DFT results

At the PET-OMat-S (machine-learned potential) level, Sr3Fe2O4Br2 (space group I4/mmm) shows a V/N of 19.3 Å³ per atom.

According to r²SCAN+D3(BJ), C2H3AuClN (space group P21/m, monoclinic) (pressurized to 1.5 GPa) has a V/N of 12.5 Å³ per atom.

At the r2SCAN level, AlAsIn3P3 (space group Pm, monoclinic) shows a V/N of 24.9 Å³ per atom.

According to PBEsol, F6ScW (space group Fm-3m, cubic) has a V/N of 16.5 Å³ per atom.

At the PBEsol level, CaAgZnSi2 (space group C2) shows a V/N of 18.0 Å³ per atom.

According to PBEsol, Co6SbSi (space group P4/mmm, tetragonal) (uniaxially strained by -0.75% along [001]) has a V/N of 11.1 Å³ per atom.

At the LDA level, C2PbSnTi4 (space group P2/m, monoclinic) shows a V/N of 14.7 Å³ per atom.

At the LDA level, Ni2Ag2In5Bi (space group P3m1) shows a V/N of 20.1 Å³ per atom.

At the HSE06 level, Cd3Hg2ZnSe6 (space group P3m1) shows a V/N of 28.2 Å³ per atom.

At the PBEsol level, Mg2RhCuO6 (space group R3) (+1% uniaxial strain along [11-20]) shows a V/N of 10.0 Å³ per atom.

At the r2SCAN level, bromellite (BeO) shows a V/N of 6.9 Å³ per atom. Measurements on it find a volume of 6.90 Å³/atom (diffraction).

At the TPSS level, AlHfTa (space group P63/mmc, hexagonal) shows a V/N of 18.1 Å³ per atom.

At the PBEsol level, Ni3Ti-type Pt3Ti (biaxial ε∥ = +2%, (0001) plane) shows a V/N of 15.2 Å³ per atom. Experiment gives unstrained Pt3Ti (P-3m1) a volume of 14.61 Å³/atom (diffraction).

According to LDA, Ba2PbTe3 (space group P-3m1, trigonal) has a V/N of 37.6 Å³ per atom.

According to r2SCAN, AlCNbTi (space group P63mc, hexagonal) has a V/N of 14.2 Å³ per atom.

At the PET-OMat-S (machine-learned potential) level, Co5Fe7NiPd (space group P4mm, tetragonal) shows a V/N of 11.8 Å³ per atom.

According to PBEsol, Y5Ge3 (space group P63/mcm) (at 6 GPa) has a V/N of 22.7 Å³ per atom.

According to PBEsol, LiNaO6SnTe (space group R3, rhombohedral) has a V/N of 12.4 Å³ per atom.

According to r2SCAN, O5TaW (space group C2/c, monoclinic) has a V/N of 12.1 Å³ per atom.

According to PBEsol, SrAu5Zn (space group I-4m2) (at 2.5 GPa) has a V/N of 18.7 Å³ per atom.

According to PBEsol, NbTe4Ti2 (space group C2/m, monoclinic) (biaxial ε∥ = +2.25%, (001) plane) has a V/N of 23.7 Å³ per atom.

At the r2SCAN level, FeSi-type CrGe (tetrahedral spin order) (remark: doubtful) shows a V/N of 14.5 Å³ per atom.

At the MACE-MPA-0 (machine-learned potential) level, AuCu3Sr4 (space group Pmm2, orthorhombic) shows a V/N of 29.2 Å³ per atom.

According to PBEsol, Ag3Se4Te (space group Cmmm, orthorhombic) has a V/N of 21.2 Å³ per atom.

According to PET-OMat-S (machine-learned potential), SnTi2 (space group P63/mmc, hexagonal) has a V/N of 18.4 Å³ per atom. Measurements on it find a volume of 17.81 Å³/atom (diffraction).

According to r2SCAN, CoGa4Pd3Sr2 (space group P-4m2, tetragonal) has a V/N of 19.6 Å³ per atom.

According to rev-vdW-DF2, Sn4S2OSe3Te2 (space group Pm) (+1.6% biaxial strain in the (001) plane) has a V/N of 25.7 Å³ per atom.

At the PBEsol level, HfInZr6 (space group Amm2, orthorhombic) (uniaxially strained by -0.8% along [001]) shows a V/N of 21.9 Å³ per atom.

At the r²SCAN+D3(BJ)-ATM level, Br4C6O6Ru2 (space group C2/m, monoclinic) (pressurized to 2 GPa) shows a V/N of 17.4 Å³ per atom.

According to PBEsol, Al4Ga2N3P3 (space group Cm, monoclinic) has a V/N of 15.0 Å³ per atom.

According to HSE06, C5HfTa2TiV (space group Pm, monoclinic) has a V/N of 10.7 Å³ per atom.

At the PBEsol level, FNiO3Sr2 (space group P4/nmm, tetragonal) shows a V/N of 13.0 Å³ per atom.